Simulation summary

Cu$_7$BaK$_3$S$_6$ (C2/m)
functional: r²SCAN
volume per atom: 21.3 Å³/atom
expt.: volume = 21.34 Å³/atom (100 K, diffraction)

Sc$_2$BaSi$_2$O$_8$ (R-3)
functional: r²SCAN
volume per atom: 13.3 Å³/atom

Zr2Co2Sn (P4/mbm)
functional: GGA-PBE
volume per atom: 17.1 Å³/atom

Ru$_2$Na$_3$P$_2$ (I4/mmm)
functional: r²SCAN
volume per atom: 21.1 Å³/atom

AuTi$_2$H$_2$ (I4/mmm)
functional: r²SCAN
volume per atom: 11.1 Å³/atom

Y$_3$KF$_{10}$ (Fm-3m)
functional: r²SCAN
volume per atom: 13.7 Å³/atom
expt.: volume = 13.77 Å³/atom (293 K, diffraction)

PbIrLi (Pnma)
functional: r²SCAN
volume per atom: 18.9 Å³/atom

Fe$_2$GeSi (P2$_1$)
functional: r²SCAN
volume per atom: 11.9 Å³/atom

MoWCl$_6$ (R3)
functional: r2SCAN+U+rVV10
volume per atom: 24.1 Å³/atom

Ir$_2$Er$_7$Po$_2$ (Imm2)
functional: r²SCAN
volume per atom: 26.8 Å³/atom

Li$_3$BO$_3$ (lithium orthoborate) (R3m)
functional: r²SCAN
volume per atom: 8.7 Å³/atom
expt.: Li3BO3 (P21/c): volume = 8.74 Å³/atom (diffraction)

Sc$_2$CuLiSe$_4$ (C2/m)
functional: r2SCAN+rVV10
volume per atom: 19.5 Å³/atom